Calculations on orthorhombic BiRh3Sn [Pnma] with DFT-r2SCAN yield a bulk modulus B of 153 GPa.
With DFT-HSE06, we obtain for rhombohedral C2Cd3O6 [R-3c] a calculated Eg (direct) of 4.06 eV, a calculated band gap in the presence of spin-orbit coupling of 4.05 eV, a ρ of 4.55 g/cm3 and a decomposition energy ΔEd (compound minus competing phases) of 172 meV/atom.
With DFT-r2SCAN, we obtain for tetragonal O4TaY [I4_1/amd] a ρ of 6.32 g/cm3, a decomposition energy ΔEd (compound minus competing phases) of 143 meV/atom and a cohesive energy of the solid of 7.33 eV per atom. As measured, O4TaY (phase not stated) has a density of 7.5 g/cm³ (Nb-activated phosphor).
Calculations on hexagonal BeCu4Y [P-6m2] with DFT-r2SCAN yield a ρ of 6.95 g/cm3, a cohesive energy of the solid of 4.08 eV per atom and a density of states at the Fermi energy of 0.569 per eV per atom.
Calculations on orthorhombic B2NiRhTa2 [Pmn2_1] with DFT-r2SCAN yield a ρ of 13.06 g/cm3, a decomposition energy ΔEd (compound minus competing phases) of 72 meV/atom, a cohesive energy of the solid of 7.04 eV per atom and a density of states at the Fermi energy of 0.45 per eV per atom.
With r²SCAN+rVV10, against HSE06's band edges, we obtain for hydrogen in an interstitial position in tetragonal Cu2MgTe4Ti [P-42m] an EC − ED of 1.23 eV, an acceptor transition level relative to the valence band maximum of 0.85 eV, a deepest defect level measured from the nearest band edge of 0.85 eV and a formation energy of H_i⁺ at the VBM of 1.28 eV.
Calculations on tetragonal RbSn [I4_1/acd] with DFT-HSE06 yield a mean atomic volume of 42.8 A^3/atom. In the lab, it shows a volume of 41.50 Å³/atom (295 K, diffraction).
With DFT-r2SCAN, we obtain for the (001) surface of orthorhombic AlGaMo [Fdd2] a specific surface energy of 1.85 J/m2.
Calculations on trigonal GaGeSeSi4 [P-3m1] with DFT-HSE06 yield a calculated Eg (direct) of 1.64 eV.
Calculations on orthorhombic AgCsPo3Th [Cmcm] with r²SCAN+rVV10 yield a ρ of 7.83 g/cm3, a decomposition energy ΔEd (compound minus competing phases) of -40 meV/atom and a cohesive energy of the solid of 3.88 eV per atom.
Calculations on monoclinic GaMg2NaTe4 [Pc] with derived from HSE06, and from the study of doping limits (r²SCAN+rVV10, against HSE06's band edges) yield a width of the Fermi-level window between the doping limits of 0.56 eV.
Calculations on Cu5Sn4Sb2 [P-3m1] with r²SCAN+rVV10 yield a magnetic moment of 0.00 μ_B/atom.